Formula, Space group, Method, Remark, Average volume per atom [Å^3/atom], experimental value
antifluorite K2PtCl6, Fm-3m, DFT (LDA), -, 23.0, "volume = 25.24 Å³/atom (120 K, diffraction)"
InTe, I4/mcm, SevenNet-l3i5 (machine-learned potential), -, 33.9, InTe (Fm-3m): volume = 29.22 Å³/atom (diffraction)
diamond cubic Si, Fd-3m, DFT (LDA), -, 19.6, volume = 20.02 Å³/atom (diffraction)
CoCu, R-3m, DFT-PBEsol, -, 10.9, -
demicheleite-(I) (BiSI), -, DFT-r2SCAN, -, 32.8, volume = 29.62 Å³/atom (diffraction)
orthorhombic NaH2N, -, DFT-PBEsol, -, 11.3, volume = 11.79 Å³/atom (diffraction)
In3GaP2As2, Fmm2, DFT-r2SCAN, -, 25.6, -
KCoNiIn9, P-6m2, MACE-MPA-0 (machine-learned potential), -, 24.7, -
Al4N3F3, C2, PET-MAD-S 1.6+D3(BJ) (machine-learned potential), -, 9.6, -
BaSrHfTiO6, Pmmm, vdW-DF-cx, -, 13.2, -
PtNiAl3, P3m1, DFT-PBEsol, -, 14.8, -
ordered Sc0.5Al0.5N, Cm, DFT (LDA), doubtful: it relaxed to a cell whose proportions differ from the given one's by over 8%, 11.4, -
Ta2MoC3, C2/m, PET-MAD-S 1.6 (machine-learned potential), -, 10.8, -
AuCuSn8, C222, MACE-MPA-0 (machine-learned potential), -, 25.4, -
LaScY2O6, R3, DFT-PBE, -, 14.7, -
Li, Fm-3m, MACE-MPA-0 (machine-learned potential), -, 20.0, volume = 21.35 Å³/atom (diffraction)
BiSc2N3, Immm, DFT-PBE, -, 13.4, -
KRbTa2O6, C2/m, DFT-PBEsol, -, 16.1, -
ordered InSe0.75S0.25, Pm-3m, DFT-PBEsol, -, 23.9, -
zinc-blende GaAs, -, DFT-PBEsol, -, 22.7, volume = 22.59 Å³/atom (diffraction)
wurtzite BN, -, DFT (LDA), -, 5.8, BN (F-43m): volume = 5.91 Å³/atom (diffraction)
WAu3, Fm-3m, EAM (force field), -, 17.4, -
NaCl-type SnSb, -, DFT-PBE, -, 29.6, volume = 28.79 Å³/atom (diffraction)
YScTa2Ga4As4, C222, DFT-PBE, -, 18.0, -